Computed values

| Compound | Space group | Method | V/N [Å^3/atom] | measured |
|---|---|---|---|---|
| GaPd2Zr | Fm-3m | r²SCAN | 16.5 | - |
| BaCu2GeS4 | P3121 | r2SCAN+D3(BJ)-ATM | 21.3 | BaCu2GeS4 (P31): volume = 21.65 Å³/atom (diffraction) |